r2SCAN gives orthorhombic CaGa2O4 (space group No. 63) a cell volume per atom of 10.4 Å³ per atom. Measurements on CaGa2O4 (P21/c) find a volume of 13.29 Å³/atom (diffraction).

rigid-ion Morse (force field) gives rhombohedral MgZnO2 (space group No. 160) a cell volume per atom of 11.9 Å³ per atom.

r2SCAN gives bcc V (+0.75% uniaxial strain parallel to [111]) a cell volume per atom of 13.3 Å³ per atom. Experimentally, unstrained V (Im-3m) has a volume of 13.89 Å³/atom (diffraction).

vdW-DF2 predicts that orthorhombic VNO2F6 (space group No. 65) (under an applied pressure of 4 GPa) has a cell volume per atom of 11.1 Å³ per atom.

mBEEF gives orthorhombic Al3BP3As (space group No. 25) (-0.75% (001) biaxial strain) a cell volume per atom of 18.3 Å³ per atom.

PET-OMAD-S (machine-learned potential) gives LiHfPtAl (space group F-43m) a cell volume per atom of 15.4 Å³ per atom.

r2SCAN gives Zn6S2TeSe3 (space group P1) a cell volume per atom of 22.5 Å³ per atom.

AM05 predicts that cubic LaPdAs (space group No. 216) has a cell volume per atom of 23.3 Å³ per atom.

r2SCAN+D3(BJ) gives chalcopyrite ZnSnN2 (space group I-42d) (+0.5% biaxial strain in the (001) plane) a cell volume per atom of 13.4 Å³ per atom.

r2SCAN gives orthorhombic Pd2Ag2Ga (space group No. 69) a cell volume per atom of 15.6 Å³ per atom.

rVV10 gives monoclinic CaGe2As2 (space group No. 12) a cell volume per atom of 23.9 Å³ per atom.

r2SCAN-L gives zinc-blende InSb (space group No. 216) a cell volume per atom of 35.7 Å³ per atom. When it is measured, the volume is 34.12 Å³/atom (diffraction).

r2SCAN+D3(BJ)-ATM predicts that orthorhombic K2Li2ZrTe4 (space group No. 21) has a cell volume per atom of 33.7 Å³ per atom.

PET-OMat-S (machine-learned potential) gives tetragonal Ca4Cu4SbAs3 (space group No. 107) (under an applied pressure of 10 GPa) a cell volume per atom of 18.2 Å³ per atom.

r2SCAN gives trigonal Cd3Zn3S5Te (space group No. 156) a cell volume per atom of 23.8 Å³ per atom.

r2SCAN gives tetragonal AgCu2I4 (space group No. 111) (+2.4% (001) biaxial strain) a cell volume per atom of 33.0 Å³ per atom.